First-principles data

| Formula | Space group | Case | Theory | Remark | Result | experimental value |
|---|---|---|---|---|---|---|
| ordered Cd₀.₅Zn₀.₅S₀.₅Se₀.₅ | P3m1, No. 156 | - | Stillinger-Weber (force field) | - | bulk modulus 69 GPa | - |
| beta-Si₃N₄ | P6₃/m, No. 176 | biaxially strained by -2.4% in the (0001) plane | LDA | - | volume 10 Å³/atom | unstrained Si3N4 (P63/m): volume = 10.39 Å³/atom (150 K, diffraction) |
| TaAl | Cmmm, No. 65 | - | GGA-PBEsol | without LO-TO splitting | highest zone-center phonon frequency 308 cm-1 | - |
| BiTeI | - | two-dimensional (2D) nanosheet, +0.75% in-plane biaxial strain | LDA | - | lowest optical phonon at the zone centre (negative if imaginary) 72.11 cm⁻¹ | - |
| Sr₂Ca₂As₂O | Cmm2, No. 35 | - | r²SCAN | - | hole mass (harmonic mean over directions) 0.410 m_e | - |
| MgAl₂CGe | P3m1, No. 156 | [0001] axis strained uniaxially by -1.2% | GGA-PBE | - | density of states within about 0.2 eV of the Fermi level 0.187 states/eV per atom; energy relative to the unstrained cell 0.659 meV/atom; uniaxial stress, positive in tension -1.183 GPa | - |
| SrZn₂As₂ | P3̄m1, No. 164 | - | LDA | - | formation energy -0.7 eV/atom | - |
| ordered Hf₀.₇₅Zr₀.₂₅S₂ | Amm2, No. 38 | - | GGA-PBEsol | - | formation energy -1.4 eV/atom | - |
| Pt4SSe4Te3 | Pm | +2.4% shear strain between [010] and [001] | r2SCAN+D3(BJ) | doubtful | density of states within about 0.4 eV of the Fermi level 0.257 states/eV per atom | - |
| TaPd₃ | Pm3̄m, No. 221 | - | GGA-PBEsol | - | elastic constant C44 56.11 GPa; Poisson's ratio (Hill average) 0.384; longitudinal speed of sound in a polycrystal 4.752 km/s; transverse speed of sound in a polycrystal 2.062 km/s; elastic Debye temperature 281.0 K | - |
| ordered Ga₀.₅Al₀.₅P₀.₇₅As₀.₂₅ | Amm2, No. 38 | [010] axis strained uniaxially by -2.4% | GGA-PBE | - | energy relative to the unstrained cell 5.033 meV/atom; uniaxial stress, positive in tension -3.091 GPa | - |
| GaAs | R-3m | - | GGA-PBE | - | shear modulus (Hill average) 36.89 GPa; Young's modulus (Hill average) 90.78 GPa; energy relative to the zinc blende structure 133.2 meV/atom; Poisson's ratio (Hill average) 0.230; Vickers hardness (empirical estimate) 5.571 GPa; longitudinal speed of sound in a polycrystal 4.622 km/s | GaAs (F-43m): shear modulus = 46.6 GPa, Young's modulus = 119 GPa (single crystal), Poisson's ratio = 0.24, Knoop hardness = 750 kgf/mm² (300 K); GaAs (cubic, F-43m): longitudinal speed of sound = 5.2 km/s |
| ScTaO₄ | I4̄m2, No. 119 | [100] axis strained uniaxially by +3% | AM05 | - | hole mass (harmonic mean over directions) 2.300 m_e; energy relative to the unstrained cell 11.24 meV/atom; uniaxial stress, positive in tension 8.997 GPa | - |
| ZrSnSe₄ | - | two-dimensional (2D) nanosheet, +1.2% in-plane biaxial strain | PW91 | - | computed band gap 0.0 eV | - |
| RuCuAl12 | Amm2 | at 10 GPa | GGA-PBEsol | without LO-TO splitting | highest zone-center phonon frequency 478 cm-1 | - |
| Fe3CoNi2 | P4/mmm | - | SevenNet-0 (machine-learned potential) | - | shear modulus (Hill average) 51.26 GPa; Young's modulus (Hill average) 137.2 GPa; elastic constant C11 238.4 GPa; elastic constant C12 63.98 GPa; elastic constant C13 119.7 GPa; elastic constant C33 187.6 GPa | - |
| CdCoO2 | P-4m2 | - | GGA-PBEsol | - | lattice constant a 3.346 Å; lattice constant c 4.803 Å; density 6.280 g/cm³; mean distance to the nearest neighbour 1.998 Å; shortest distance from Cd to its first shell of neighbours 2.211 Å; longest distance from Cd to its first shell of neighbours 2.211 Å | - |
| layered perovskite K₂NiF₄ | - | - | GGA-PBEsol | not the ground state | volume 15 Å³/atom | volume = 15.06 Å³/atom (diffraction) |
| ordered Sn₀.₇₅Si₀.₇₅Ge₀.₅C | P3m1, No. 156 | at p = 20 GPa | r²SCAN | - | density of states within about 0.4 eV of the Fermi level 0.136 states/eV per atom | - |
| SiO₂ | Fd3̄m, No. 227 | biaxially strained by -1% in the (111) plane | non-SCC DFTB (tight binding) | - | energy relative to the unstrained cell 3.016 meV/atom; mean in-plane stress, positive in tension -2.994 GPa | - |
| Cs₄BiNbBr₁₂ | R3̄m, No. 166 | using the Cs₄BiNbI₁₂ cell parameters | GGA-PBE | doubtful | mean electron effective mass 6.29 m_e | - |
| rutile WO₂ | P4₂/mnm, No. 136 | - | r²SCAN | - | density of states within about 0.2 eV of the Fermi level 0.268 states/eV per atom | - |
| Ir₂PtPdSi₄ | Pm, No. 6 | biaxially strained by -1.6% in the (001) plane | r²SCAN | - | longest distance from Pt to its first shell of neighbours 3.008 Å; strain normal to the (001) plane 1.348 % | - |
| Zn₂GaSc₃O₈ | Cm, No. 8 | - | GGA-PBE | - | mean electron effective mass 0.40 m_e | - |
| AuTlAsCl | P3m1, No. 156 | - | rev-vdW-DF2 | - | volume 31 Å³/atom | - |
| MnCo2Pt3Ni2 | P4mm | - | GGA-PBEsol | - | computed band gap 0.0 eV | - |
| Ba2ZrSnO6 | P4/mmm | - | HSE | - | computed smallest direct gap 5.366 eV | BaZr0.5Sn0.5O3 (alloy, Pm-3m): band gap = 4.2 eV (UV-vis diffuse reflectance at room temperature) |
| In₂GaSb₃ | I4̄m2, No. 119 | - | PET-OMat-S (machine-learned potential) | - | volume 34 Å³/atom | - |
| monoclinic NiP₂ | - | biaxially strained by +0.8% in the (100) plane | GGA-PBEsol | - | energy relative to the unstrained cell 2.345 meV/atom; mean in-plane stress, positive in tension 3.340 GPa | - |
| CdCu₂O₃ | Cm, No. 8 | - | PBE+D2 | doubtful: it includes the strain energy of another functional's geometry | formation energy -0.6 eV/atom | - |
| KLaTi₂O₆ | I4̄2m, No. 121 | biaxially strained by -1.5% in the (001) plane | GGA-PBEsol | - | lattice constant a 5.381 Å; lattice constant c 7.939 Å; density 5.342 g/cm³; mean distance to the nearest neighbour 2.065 Å; shortest distance from La to its first shell of neighbours 2.465 Å; longest distance from La to its first shell of neighbours 3.042 Å | - |
| Fe₄P | Pm3̄m, No. 221 | - | GGA-PBEsol | - | net magnetic moment 1.9 μB/atom | - |